ThMnAl in Imma
functional: DFT-r2SCAN
bulk modulus: 73 GPa

BaAl4O7 in Pnma
functional: Boltzmann equation in r2SCAN
share of the lattice thermal conductivity that is tunnelling between modes at 300 K by the Boltzmann equation in r2SCAN: 32.04 %
mean width of the phonons, as a share of their frequency, at 300 K by the Boltzmann equation in r2SCAN: 3.24 %

In2GeS in I-42d
functional: DFT-r2SCAN
lattice thermal conductivity in its best direction at 300 K by the Boltzmann equation in r2SCAN: 8.14 W/(m K)

AlTe in R3m
functional: TASK
theoretical excess of the least direct gap over the band gap in TASK: 1.42 eV

lithium nickel silicate (Li2NiSiO4) in Pmn2_1
functional: r2SCAN+U
largest longitudinal piezoelectric strain coefficient: 10.7 pC/N
largest longitudinal piezoelectric stress coefficient: 1.13 C/m²
largest transverse coefficient e31,f of a clamped film: 1.08 C/m²
hydrostatic piezoelectric coefficient: 2.9 pC/N
least principal strain coefficient in a field along the polar axis: -3.91 pC/N
largest piezoelectric shear coefficient: 12.4 pC/N

Sc2SiI2 in R-3m
functional: r2SCAN+D4
shear modulus: 16 GPa
Young's modulus: 41 GPa

TbAgOSe in P4/nmm
functional: DFT-r2SCAN
formation energy: -2.19 eV per atom

Li4Co3Fe(PO4)4 in Pm
functional: r2SCAN+U
remark: without scattering by spins
lattice thermal conductivity along a at 300 K by the Boltzmann equation in r2SCAN+U: 2.99 W/(m K)
lattice thermal conductivity along b at 300 K by the Boltzmann equation in r2SCAN+U: 3.46 W/(m K)
lattice thermal conductivity along c at 300 K by the Boltzmann equation in r2SCAN+U: 2.39 W/(m K)
lattice thermal conductivity in its best direction at 300 K by the Boltzmann equation in r2SCAN+U: 3.46 W/(m K)
mean lattice thermal conductivity with one isotope of each element at 300 K by the Boltzmann equation in r2SCAN+U: 2.96 W/(m K)

KMgBO3 in P2_13
functional: r2SCANh
static dielectric constant: 5.8

(01-13)-oriented Fe7Co2 surface in P-3m1
functional: DFT-r2SCAN
work function: 4.90 eV

MoSi2-type Zr2Cu
functional: DFT-r2SCAN
bulk modulus: 114 GPa

(1 0 3)-oriented Ag2NiF6 surface in P4_2/mnm
functional: DFT-r2SCAN
work function: 7.11 eV

γ-selenium dioxide in Pmc2_1
functional: HSE06+D3
theoretical band gap: 5.25 eV

Sr3MgTa2O9 in P-3m1
functional: DFT-r2SCAN
formation energy: -3.31 eV per atom

PtSnTe in P2_13
functional: phonons at Γ and the response to a field (r2SCAN)
static permittivity, as AMSET was given it: 36.9
polar phonon's effective energy: 19 meV

CuAu-ordered InAlAs2 in P-4m2
functional: Boltzmann equation in r2SCAN
share of the lattice thermal conductivity that is tunnelling between modes at 300 K by the Boltzmann equation in r2SCAN: 0.19 %
ratio of the lattice thermal conductivity in r2SCAN at 300 K in the best direction to that in the worst: 1.37
lattice thermal conductivity in r2SCAN at 300 K in the worst direction: 20.49 W/(m K)
mean width of the phonons, as a share of their frequency, in r2SCAN at 300 K: 0.4 %
mean lattice thermal conductivity at 300 K by the Boltzmann equation in r2SCAN: 25.48 W/(m K)

Na2BeSiO4 in P2_1/c
functional: DFT-r2SCAN
bulk modulus: 94 GPa

SrBiMnFeO6 in R3
functional: r2SCAN+U
largest longitudinal piezoelectric strain coefficient: 13.7 pC/N
largest longitudinal piezoelectric stress coefficient: 2.65 C/m²
largest transverse coefficient e31,f of a clamped film: 1.99 C/m²
hydrostatic piezoelectric coefficient: 11.0 pC/N
least principal strain coefficient in a field along the polar axis: 1.0 pC/N
largest piezoelectric shear coefficient: 25.0 pC/N

Pr2O2Te in I4/mmm
functional: DFT-HSE06
remark: 4f levels left out
theoretical least direct gap: 2.97 eV
theoretical band gap with spin-orbit coupling: 2.23 eV
experiment: band gap 2.6 eV (powder, diffuse reflectance)

TiNiGa in P-62m
functional: r2SCAN+rVV10
formation energy: -0.59 eV per atom

K3Ta2O7 in I4/mmm
functional: DFT-r2SCAN
shear modulus: 57 GPa
Young's modulus: 144 GPa

HgZnTeS in R3m
functional: r2SCAN+rVV10
shear modulus: 19 GPa
Young's modulus: 51 GPa

Y2In in P6_3/mmc
functional: r2SCAN+rVV10
magnetic moment: 0.30 μB per atom

MgTiN2 in R-3m
functional: DFT-r2SCAN
formation energy: -1.58 eV per atom

Ag6RhF12 in R-3
functional: DFT-r2SCAN
volume: 14.6 Å³ per atom

Ti4ON in Fdd2
functional: DFT-r2SCAN
magnetic moment: 0.00 μB per atom

Li2Mg3Ti6O16 in P2_1
functional: DFT-r2SCAN
shear modulus: 58 GPa
Young's modulus: 151 GPa

(1 1 1)-oriented LiAg3O4 surface in P-1
functional: DFT-r2SCAN
work function: 6.08 eV

Sc3Hf3N5 in C2/m
functional: DFT-r2SCAN
phonon-limited resistivity at 300 K: 23.2 μΩ cm

Ti3SiC2 in P63/mmc
functional: DFT-r2SCAN
phonon-limited resistivity at 300 K along the best direction in r2SCAN: 17.21 μΩ cm
ratio of the highest to the lowest resistivity by direction in r2SCAN: 1.34
phonon-limited resistivity at 77 K by Ziman's formula in r2SCAN: 1.69 μΩ cm
rise of the phonon-limited resistivity with temperature at 300 K in r2SCAN: 0.440 % per K
Drude lifetime of the electrons at 300 K in r2SCAN: 14.2 fs
plasma energy in r2SCAN: 4.28 eV

(1 0 0)-oriented CdIn2Pb3 surface in Cmmm
functional: DFT-r2SCAN
surface energy: 0.35 J/m²

(1 2 0)-oriented HfTi4Bi4 surface in I4/m
functional: DFT-r2SCAN
surface energy: 0.57 J/m²